Computed values

| Crystal | Space group | Case | observed | Theory | Result |
|---|---|---|---|---|---|
| monoclinic AsK3P2 | #15 | - | - | DD-r2SCANH | calculated direct band gap 1.494 eV |
| cubic B12Zr | #225 | biaxially strained by -1% in the (001) plane | unstrained B12Zr (Fm-3m): volume 7.82 Å³/atom (293 K, diffraction) | hybrid DFT (HSE06) | atomic volume 7.6 Å³/atom |
| Co2Au5Si | Pbam | - | - | DFT (PBEsol) | E_form 0.08 eV atom⁻¹ |
| orthorhombic AsGa4PSb2 | #38 | P = 1 GPa | - | DFT (r2SCAN) | median optical transition energy E_med 3.856 eV |